{"formula": "gamma-K2CO3", "xc": "r2SCAN meta-GGA", "lattice constant a [Å]": 5.633, "unit cell dimension b [Å]": 9.781, "lattice parameter c [Å]": 6.849, "observed": "a = 5.64, b = 9.831, c = 6.834 Å (on the paper's own axes)"}
{"formula": "Cd3MgS3Te", "sg": "Cm", "case": "Sb_Te (next to 3 Cd and 1 Mg), 1 in 4", "xc": "DFT (PBEsol)", "theoretical energy gap between occupied and unoccupied states [eV]": 0.000}
{"formula": "(110)-oriented Pt4V surface", "sg": "I4/m", "case": "4.3 Å film", "xc": "DFT (PBEsol)", "average DOS within approximately ±0.2 eV of the Fermi level [states/eV per atom]": 1.597}
{"formula": "ZnPVO5", "sg": "C2/c", "case": "P_V^{0}, 32-atom cell", "xc": "r2SCAN+D3(BJ)", "remark": "doubtful: the cell's symmetry or starting geometry may have kept it from a lower structure", "theoretical widest gap in the density of states around EF [eV]": 1.657, "theoretical energy gap between occupied and unoccupied states [eV]": 0.428}
{"formula": "Pd5Se4", "sg": "P21/c", "case": "I_Se (site 1 of 2), 1 in 16", "xc": "PET-MAD-S 1.6 (machine-learned potential)", "substitution energy [eV]": 0.59}
{"formula": "FeCo2PtN", "sg": "P4/mmm", "xc": "HSE06 hybrid DFT", "max. atomic spin moment ms [μB]": 3.289}
{"formula": "(010)-oriented ZnCd3Te4 surface", "sg": "Pmc21", "case": "15.6 Å film", "xc": "r2SCAN meta-GGA", "ionization potential (IP) [eV]": 5.46}
{"formula": "Fe3VTa2", "sg": "R-3m", "case": "Ta_V^{0}, 24-atom cell", "xc": "PBEsol+DMFT", "largest paramagnetic-state d-shell local moment at long times [μB]": 0.647, "instantaneous d-shell moment (maximum over sites) [μB]": 1.905}
{"formula": "(001)-oriented SnGe2Si2 surface", "sg": "C2/m", "case": "11.0 Å film, hydrogen-capped", "xc": "r2SCAN meta-GGA", "ionization potential (IP) [eV]": 4.63}
{"formula": "CsLaIn2Br6", "sg": "R3", "case": "neutral Li interstitial, 40-atom cell, from the pure elements", "xc": "HSE06 hybrid DFT", "remark": "doubtful: it includes the strain energy of another functional's geometry", "E_f [eV]": 0.49}
{"formula": "Zn4Cd2S3Se3", "sg": "Pm", "case": "V_Cd^{0} (site 2 of 2), 24-atom cell, from the pure elements", "xc": "PBEsol+D3(BJ)", "remark": "doubtful: it includes the strain energy of another functional's geometry", "E_f [eV]": 3.50}
{"formula": "post-perovskite MgGeO3", "sg": "Cmcm", "xc": "r2SCAN+rVV10", "theoretical minimum direct band gap [eV]": 3.705, "observed": "MgGeO3 (Pbca): optical gap 5.68 eV (polycrystal, 295 K, diffuse reflectance)"}